Calculated properties

hexagonal Rh₇B₃ in P6₃mc, native B interstitial / r2SCAN meta-GGA / binding energy of one added B atom 0.11 eV / volume that one added B atom takes up 7.6 Å³ / change of the cell's net moment with one B atom added 0.00 μB
monoclinic LiMnB₂O₅ in P2₁/c / r²SCAN+U / largest atomic moment 3.31 μB / magnetisation 0.00 T / lead of parallel spins over the best other order -5 meV per magnetic atom
orthorhombic FeCo₂B in Pnma, (001) facet / r2SCAN meta-GGA / work function 4.57 eV
triclinic La₈Sc₇CrO₂₄ in P-1 / HSE06 hybrid DFT / calculated band gap 4.99 eV
monoclinic Pb₇ZnSn₈Te₁₆ in Cm / HSEsol / energy of formation -0.34 eV per atom
SbB3O6 in C2 / r2SCAN meta-GGA / depth of the self-trapped hole's level 1.49 eV / hole self-trapping energy 0.513 eV
cubic Ta₃Ga₂N in P4₁32, (310) facet / r2SCAN meta-GGA / surface energy 2.10 J/m²
hexagonal W₃MoS₈ in P-6m2 / r2SCAN meta-GGA / density 6.56 g/cm³ / energy above competing phases 0 meV/atom / cohesive energy 5.36 eV/atom
tetragonal Y₃HfIr₄ in P4/mmm / r2SCAN meta-GGA / elongation of the equilibrium shape 1.01 / flatness of the equilibrium shape 1 / share of the equilibrium shape on its main form of face 51 % / mean surface energy of the equilibrium shape 1.597 J/m² / formation energy of a 5 nm particle -0.663 eV per atom / sphericity of the equilibrium shape 0.94
hexagonal BaPdZn in P6₃/mmc, (11-24) facet / r2SCAN meta-GGA / work function 2.67 eV
KBa in R-3m / r2SCAN meta-GGA / volume 72.8 Å³ per atom
orthorhombic La₄Co₃O₉ in Pnma, (100) facet / r2SCAN meta-GGA / ionization potential 3.82 eV
Hf3Zr in P-6m2 / r2SCAN meta-GGA / net moment 0.00 μB per atom
CaAl2Si2 in P-3m1 / r2SCAN meta-GGA / volume 21.1 Å³ per atom [lab value: volume = 21.11 Å³/atom (diffraction)]
tetragonal Ga₄GeSb₂Se in I-4 / r²SCAN+rVV10 / bulk modulus 58 GPa
Tl4SnTe3 in I4/mcm / r²SCAN+rVV10 / energy of formation -0.33 eV per atom